Simulation summary

* ZrPdSb2 (P4/nmm, tetragonal): r2SCAN+SOC calculated band gap 0.00 eV
* SnSiGe2 (P-3m1, trigonal): HSE06 calculated band gap 0.00 eV
* NiPt5 (P-62m, hexagonal), (10-10) surface plane, 4.1 Å film: HSE06 calculated band gap 0.00 eV
* Ge2Si3 (C2/c, monoclinic): HSE06 calculated band gap 1.11 eV
* MoK2OF5 (I4mm, tetragonal): LDA calculated band gap 0.78 eV
* PdCu3, (100) film, about 7 Å thick, with Li for the outermost Cu: PBEsol calculated band gap 0.00 eV
* LiTl (Pm-3m), (110) surface, 16.9 Å film: HSE06 calculated band gap 0.00 eV
* PtSbAs (P213, cubic), (001) surface plane, 9.3 Å film: HSE06 calculated band gap 0.00 eV
* FeB-type HfSi, (001) surface plane, 7.8 Å film: PBEsol calculated band gap 0.00 eV
* Mo8Ta (I4/mmm, tetragonal): HSE12s calculated band gap 0.00 eV
* ZrRhAg2 (I4/mmm): HSEsol calculated band gap 0.00 eV
* FeLiO3 (Pnna, orthorhombic): r2SCAN (remark: not the ground state) calculated band gap 0.00 eV
* CuPdIrTi (F-43m, cubic), (110) surface plane, 4.3 Å film: HSE06 calculated band gap 0.00 eV
* Ni2Pt4Fe3 (C2/m, monoclinic), (100) surface plane, 3.9 Å film: HSE06 calculated band gap 0.00 eV
* TiZrHfS3Se3 (Cm, monoclinic): LC-ωPBE calculated band gap 5.63 eV
* Hf4C2AsTe (P-6m2, hexagonal), (11-20) surface plane, 6.9 Å film: HSE06 calculated band gap 0.00 eV
* Rh2NiAl (Fm-3m), (110) surface, 4.2 Å film: LDA calculated band gap 0.00 eV
* RbTl2F7 (Cmmm), (100) surface, 6.9 Å film: HSE06 calculated band gap 4.15 eV
* HgPb2S3 (C2/m, monoclinic), (100) surface plane, 6.0 Å film: HSE06 calculated band gap 0.72 eV
* TiRb2Br4I2 (C2/m, monoclinic): HSE06 calculated band gap 2.33 eV
* NiCo2Ir3La18 (P-1, triclinic): PBEsol calculated band gap 0.00 eV
* Bi2RbCsS4 (C2, monoclinic), (100) surface plane, 11.8 Å film: HSE06 calculated band gap 2.65 eV
* AuSrAs (I41md, tetragonal), (110) surface plane, 4.6 Å film: HSE03 calculated band gap 0.35 eV
* tellurobismuthite (Bi2Te3), ultrathin sheet, 2 layers: LDA calculated band gap 0.63 eV; vs measured: Bi2Te3 (R-3m): band gap = 0.1 eV (film, 2 layers, Scanning tunnelling spectroscopy)
* Hg2Cd2MgTe5 (Imm2, orthorhombic), (010) surface plane, 4.6 Å film: PBEsol calculated band gap 1.59 eV
* Fe2Co3, (0001) film, about 10 Å thick ({111} on the underlying cubic axes), with Ru for the outermost Fe: HSE06 calculated band gap 0.00 eV
* Ti2PtSi2 (P4/mbm): HSE06 calculated band gap 0.00 eV
* CrW2V5 (I4/mmm, tetragonal), (100) surface plane, 8.5 Å film: HSE06 calculated band gap 0.00 eV
* Al5CuRu4, thin film exposing the (110) face, about 9 Å thick ({310} on the underlying cubic axes), with Ni for the outermost Ru: HSE12s calculated band gap 0.00 eV
* Pb4CdTe5, (100) film, about 8 Å thick ({322} on the underlying cubic axes), with S for the outermost Te: PBEsol calculated band gap 0.49 eV
* PtSnSe4 (C2/m, monoclinic), ultrathin sheet, 2 layers: HSE06 calculated band gap 1.32 eV
* In2HfO5, (001) film, about 11 Å thick (on the ordered crystal's own axes), with Sc for the outermost In: HSE06 calculated band gap 4.46 eV